* GdCoB$_{2}$ (Pnma): r2SCAN site magnetic moment (max.) 6.98 Bohr magnetons, net magnetization 0.00 T, lowest energy among non-FM spin configurations, referenced to FM -1 meV per magnetic atom
* scotlandite (lead sulphite): PBE calculated direct band gap 3.16 eV
* HfRhGe (Pnma): r2SCAN compression modulus 188 GPa
* Ag$_{2}$FeSnS$_{4}$ (I$\bar{4}$2m): HSE06 volume 23.4 Å3/atom [observed: volume = 22.57 Å³/atom (diffraction)]
* MgSi$_{2}$O$_{3}$(SO$_{4}$)$_{2}$ (C2): HSE06 volume 14.5 Å3/atom
* Rb$_{4}$Cr$_{3}$Cl$_{10}$ (I4/mmm): r2SCAN+U+rVV10 theoretical density 3.23 g/cm³, decomposition energy (negative if stable) 3 meV atom⁻¹, density of states at the Fermi energy 0.13 per eV per atom
* ZnMnSi$_{2}$O$_{6}$ (C2/c): r2SCAN+U volume 11.5 Å3/atom
* layered lithium chromite: HSE06 HSE06 band gap 4.98 eV
* CoRh2Se4 (Fd-3m), transition: Néel: r2SCAN fit to orders, mean field mean-field Néel temperature T_N from energy mapping 459 K
* Cs2PtI6 (Fm-3m): HSEsol volume 40.6 Å3/atom [observed: volume = 38.59 Å³/atom (diffraction)]
* sodium tetrahydroxoborate (C2): r2SCAN+rVV10 E$_{f}$ -1.62 eV per atom [observed: NaH4BO4 (P-1): formation enthalpy = -378 kcal/mol (298 K)]
* Mg$_{2}$HgF$_{6}$ (C2/m): HSE06 E$_{f}$ -2.94 eV per atom
* FeRhIr (Cmmm): r2SCAN volume 13.4 Å3/atom
* NaAuTaTe$_{3}$ (P2$_{1}$/m): r2SCAN volume 27.1 Å3/atom
* FeCoSi (Pnma): r2SCAN site magnetic moment (max.) 2.60 Bohr magnetons, net magnetization 1.20 T, abs((N_↑ − N_↓)/(N_↑ + N_↓)) at E$_{F}$ 45 %, lowest energy among non-FM spin configurations, referenced to FM 41 meV per magnetic atom
* Ba$_{2}$NBr (R$\bar{3}$m): HSE06 calculated direct band gap 1.91 eV
* ZrI3 (C2/c): HSE06 calculated band-gap energy 1.17 eV
* 1T-zirconium(IV) selenide: diffusion Monte Carlo on cohesion (with LDA's fixed nodes, against r2SCAN) diffusion Monte Carlo correction to the cohesive energy 0.13 eV per atom
* KHgAs (P6$_{3}$/mmc): r2SCAN modulus of rigidity 18 GPa, modulus of elasticity in tension 45 GPa
* Mn2O3F (Amm2): r2SCAN+rVV10 volume 10.1 Å3/atom
* KLi$_{2}$LaBi$_{2}$ (P$\bar{3}$m1): r2SCAN total magnetic moment per atom 0.00 μ_B/atom
* Sc$_{3}$B$_{2}$N$_{4}$ (P$\bar{1}$): r2SCAN calculated band-gap energy 0.00 eV
* Cs$_{2}$NaScF$_{6}$ (P4/mmm): r2SCAN total magnetic moment per atom 0.00 μ_B/atom
* Ba$_{4}$Bi$_{2}$O (I4mm): r2SCAN compression modulus 32 GPa